crystal  space group  theory  formation energy [eV/atom]  experiment
α-manganese arsenide  P6$_3$/mmc  LAK  -0.34  formation enthalpy = -59 kJ/mol, or -0.306 eV/atom (single crystal, 298.15 K)
full-Heusler Pd$_2$MnSn  -  revPBE+D3  -0.42  -
potassium hydride (KH)  Fm$\bar{3}$m  r2SCAN0  -0.30  formation enthalpy = -57.7 kJ/mol (powder, tabulated standard enthalpy of formation)
alpha-cadmium sulphate  -  PBE0  -1.45  formation enthalpy = -933.5 kJ/mol (298 K)
WOCl4  I4  vdW-DF3-opt2  -1.39  formation enthalpy = -161.7 kcal/mol
Li2SiO3  Cmc21  BEEF-vdW, with its ensemble's spread  -2.58  formation enthalpy = -1648.1 kJ/mol (298 K)
rock-salt AgF  Fm-3m  r2SCANh  -1.18  formation enthalpy = -205 kJ/mol, or -1.06 eV per atom (at 298 K, from a thermochemical table)
B2 LuIr  Pm$\bar{3}$m  BEEF-vdW, with its ensemble's spread  -0.92  formation enthalpy = -171 kJ/mol, or -0.886 eV/atom (298 K, high temperature calorimetry)
cubic perovskite BTO  -  DFT (PBEsol)  -3.22  BaTiO3 (P4mm): formation enthalpy = -1659.8 kJ/mol (298 K)
Mg2Si  Fm-3m  revPBE  -0.16  formation enthalpy = -67 kJ/mol, or -0.23 eV/atom
YbAs  Fm-3m  r2SCAN-L  -1.30  formation enthalpy = -61.8 kcal/mol (NaCl structure)
lithium aluminum oxide (LiAlO$_2$)  P4$_1$2$_1$2  hybrid DFT (HSE06)  -2.84  formation enthalpy = -1188.7 kJ/mol (γ, 298.15 K, solution calorimetry)
cubic Laves phase LuIr$_2$  -  DFT (r2SCAN)  -0.86  -
sodium sulfite (Na$_2$SO$_3$)  P$\bar{3}$  DFT (LDA)  -1.93  formation enthalpy = -260.6 kcal/mol (hexagonal)
Ba$_2$GdInSe$_5$  Cmc2$_1$  HSE06+D3  -1.92  -
LaCoGe$_3$  I4mm  BEEF-vdW  -0.56  -